DFT results

r²SCAN gives FeSi-type RuGe a computed smallest direct gap of 0.291 eV. As measured, RuGe (P213) has a band gap of 0.15 eV (B20 cubic, ceramic, electrical resistivity).

r²SCAN predicts that Ag2InAlSe4 (I-4) has a volume of 26.3 Å³ per atom.

PET-OMAD-S (machine-learned potential) gives LaRhH6 (R-3m) (remark: doubtful: it relaxed to a cell whose proportions differ from the given one's by over 8%) a lowest optical phonon at the zone centre (negative if imaginary) of -114.2 cm⁻¹.

r²SCAN+SOC predicts that LuY<sub>3</sub>B<sub>4</sub> (Cm) (+0.8% biaxial strain in the (001) plane) has a density of states within about 0.2 eV of the Fermi level of 0.585 states/eV per atom.

LDA gives Al<sub>2</sub>GaN<sub>3</sub> (P-3m1) (at 6 GPa) a computed smallest direct gap of 4.279 eV. In experiments on Al2GaN3 (alloy, P63mc), the band gap is 4.87 eV (film, optical transmittance and reflectance).

r²SCAN gives tetragonal YNbO4 (I41/a) a volume of 12.4 Å³ per atom. In experiments on YNbO4 (C2/c), the volume is 12.36 Å³/atom (diffraction).

PBEsol gives SiSe<sub>2</sub> (silicon diselenide) (I-42d) (+3.6% biaxial strain in the (001) plane) an energy relative to the unstrained cell of 3.510 meV/atom and a mean in-plane stress, positive in tension of 0.682 GPa.

WC gives NiLa<sub>2</sub>Si<sub>3</sub> (Pmm2) (on the lattice of Sr2NiSi3) a density of states within about 0.2 eV of the Fermi level of 0.611 states/eV per atom.

DSH gives CsH2SI (Pmma) a computed band gap of 6.56 eV.

r²SCAN+D3(BJ) gives MgCd4S5 (Imm2) a computed band gap of 1.89 eV.

mBJ gives GaIrS (Pmn2<sub>1</sub>) a mean electron effective mass of 0.64 electron masses.

rev-vdW-DF2 gives W<sub>2</sub>TiTa (Imm2) a computed band gap of 0.00 eV.

HSE06 predicts that WB<sub>2</sub> (tungsten diboride) (Cmmm) has a volume of 8.7 Å³ per atom. In the lab, WB2 (P6/mmm) shows a volume of 8.03 Å³/atom (diffraction).

HSE06 gives Pd<sub>3</sub>Na<sub>2</sub>O<sub>4</sub> (Immm) (-1% uniaxial strain along [001]) a computed smallest direct gap of 1.976 eV, an energy relative to the unstrained cell of 0.418 meV/atom and a uniaxial stress, positive in tension of -1.110 GPa.

TPSS predicts that Mg4TaNbN6 (C2) has a computed band gap of 1.58 eV.

PET-MAD-S 1.6 (machine-learned potential) predicts that TlPS<sub>2</sub>Se<sub>2</sub> (P1) (remark: without LO-TO splitting) has a highest zone-center phonon frequency of 526 cm⁻¹.

r²SCAN gives Zn<sub>4</sub>HgSTe<sub>4</sub> (R3m) (+1% uniaxial strain along [1-100]) a lattice constant a of 4.315 Å, a lattice constant c of 52.66 Å, a density of 5.936 g/cm³, a mean distance to the nearest neighbour of 2.577 Å, a shortest distance from Te to its first shell of neighbours of 2.630 Å and a longest distance from Te to its first shell of neighbours of 2.782 Å.

r²SCAN+rVV10 predicts that BiMoAs (Cmc2<sub>1</sub>) has a volume of 20.7 Å³ per atom.

DSH gives PdKCsC<sub>2</sub> (P3m1) a computed band gap of 3.40 eV.

LDA gives Cs2CdZrO4 (I-4) a mean electron effective mass of 0.50 electron masses.

WC gives MoBaSe<sub>4</sub> (I4<sub>1</sub>/a) a computed smallest direct gap of 0.645 eV.

DSH gives AlGa<sub>2</sub>As<sub>3</sub> (P3m1) a computed band gap of 1.74 eV.

LDA gives Li<sub>2</sub>KCsS<sub>2</sub> (P4mm) a computed band gap of 2.69 eV.

r²SCAN predicts that AlGa<sub>3</sub>N<sub>4</sub> (Amm2) (-1.5% uniaxial strain along [001]) has a lattice constant a of 3.180 Å, a lattice constant b of 6.361 Å, a lattice constant c of 8.801 Å, a density of 5.451 g/cm³, a mean distance to the nearest neighbour of 1.915 Å and a shortest distance from Al to its first shell of neighbours of 1.891 Å.